Formula  Symmetry  measured  Method  Result
ZrPt  Cmcm  ZrPt (Pm-3m): volume 18.13 Å³/atom (diffraction)  optB86b-vdW  mean atomic volume 19.0 A^3/atom
MgZn2Se3  Cc  -  r2SCAN  lattice thermal conductivity along the most conductive direction at 300 K (BTE, r2SCAN) 12.32 W/(m K)
MgZrO3  R3c  -  HSE06 with independent particles, at 193 nm  optical birefringence at λ = 193 nm calculated from HSE06 bands (provided ħω is below the direct bandgap) 0.112; index of refraction at λ = 193 nm (HSE06, if hν is below the direct bandgap) 2.57
orthorhombic PdS2  -  -  Boltzmann equation in r2SCAN+rVV10  Wigner coherence term as a fraction of the total lattice thermal conductivity at 300 K (r2SCAN, Boltzmann transport) 0.26 %; max-to-min anisotropy ratio of the phonon thermal conductivity at 300 K from r²SCAN BTE calculations 11.62; 300 K lattice thermal conductivity (LTC) in the lowest-κ direction from r2SCAN Boltzmann transport calculations 2.96 W/(m K); average phonon linewidth-to-frequency ratio at 300 K from the Boltzmann transport equation with r2SCAN 0.57 %; direction-averaged lattice thermal conductivity κL at 300 K from dispersion-corrected r2SCAN 22.5 W/(m K)